Task: estimate the DFT (r2SCAN) result for Li3Zn(CO3)(PO4) in P21.
Answer: enthalpy of formation -2.16 eV/atom

Task: estimate the HSE06+D3 result for CuGa$_{3}$As$_{2}$Se$_{2}$ in P$\bar{4}$m2, #115.
Answer: enthalpy of formation -0.50 eV/atom

Task: estimate the r2SCAN+rVV10 result for Sn$_{4}$SI$_{6}$ in C2/m, #12.
Answer: enthalpy of formation -0.53 eV/atom

Q: What does r2SCAN+rVV10 give for RaCa2Pt in Cmcm?
A: The enthalpy of formation is -0.51 eV/atom.

Q: What does r2SCAN+U give for CaNiPd3O8 in R-3m?
A: The enthalpy of formation is -1.16 eV/atom.

Task: estimate the r2SCAN+rVV10 result for Ag$_{8}$MoSb$_{7}$S$_{8}$ in P1, #1.
Answer: enthalpy of formation -0.08 eV/atom

Q: What does DFT (r2SCAN) give for La$_{4}$Bi$_{2}$Te in I4/mmm, #139?
A: The enthalpy of formation is -1.29 eV/atom.

Q: What does DFT-PBEsol give for Y$_{4}$ZnN$_{3}$ in P6$_{3}$/mmc, #194?
A: The enthalpy of formation is -1.40 eV/atom.

Task: estimate the DFT (r2SCAN) result for CaCu$_{2}$Ga$_{2}$ in P4/nmm, #129.
Answer: enthalpy of formation -0.34 eV/atom

Q: What does DFT (r2SCAN) give for Ac$_{2}$Ni$_{2}$Hg in Cmmm, #65?
A: The enthalpy of formation is -0.36 eV/atom.

Task: estimate the DFT (r2SCAN) result for beta-Zr in Im-3m.
Answer: enthalpy of formation 0.13 eV/atom

Q: What does DFT (r2SCAN) give for ScNb$_{2}$O$_{6}$ in P4$_{2}$/mnm, #136?
A: The enthalpy of formation is -3.13 eV/atom.

Q: What does DFT (r2SCAN) give for orthorhombic MnAl$_{6}$?
A: The enthalpy of formation is -0.12 eV/atom.
When it is measured, the formation enthalpy is -86.65 kJ/mol.

Q: What does r2SCAN+rVV10 give for ZrCu in P21/m?
A: The enthalpy of formation is -0.13 eV/atom.

Task: estimate the r2SCAN+rVV10 result for Ag2HgGeSe4 in I-4.
Answer: enthalpy of formation -0.23 eV/atom

Q: What does HSEsol give for CuTaO$_{3}$ in C2/m, #12?
A: The enthalpy of formation is -2.23 eV/atom.